Calculated properties

Q: What does HSE06 give for MgSnN2 (P3m1)?
A: The calculated bandgap energy is 0.72 eV.
In experiments on MgSnN2 (alloy, Fm-3m), the band gap is 2.3 eV.

Q: What does GW (G0W0 from PBE) give for zinc-blende SiGe ((110)-plane biaxial strain: -1.6%)?
A: The calculated bandgap energy is 0.77 eV.
In the lab, Si0.5Ge0.5 (alloy, amorphous) shows an optical gap of 1.45 eV (film, hydrogenated a-Si,Ge:H, about 50 at.% Ge, glow discharge, Tauc plot).